ZrCuSiAs-type ZnLaAsO | LDA+U | atomic volume 18 Å^3/atom
tetragonal magnesium ruthenium cobalt carbide (MgRu2CoC) (#123) | HSE03 | computed band gap 0.0 eV
orthorhombic intermetallic WPt (#51) | LAK | D(E) averaged from about 0.4 eV below to about 0.4 eV above EF 0.523 states/eV per atom
tetragonal intermetallic Ti2CrWMn2 (#99), periodic 1/1 multilayer | HSE06 | incompressibility 230 GPa
rhombohedral zinc hafnium oxide (ZnHfO3) (#161) | optB88-vdW | average electron effective mass 0.40 m0
orthorhombic CuBSeS (#24), periodic 1/1 multilayer | r2SCAN | orientationally averaged effective hole mass (harmonic average) 0.656 m0 | 50th-percentile optical transition energy 5.433 eV
rutile NbO2 (#136) | r2SCAN | atomic volume 12 Å^3/atom; vs lab value: NbO2 (I41/a): volume 11.68 Å³/atom (diffraction)
tetragonal intermetallic Ir4Co3Ni3 (#123), periodic 1/1 multilayer | r2SCAN | D(E) averaged from about 0.4 eV below to about 0.4 eV above EF 1.208 states/eV per atom | spin polarization near EF -24.12 % | largest on-site spin moment 2.029 μ_B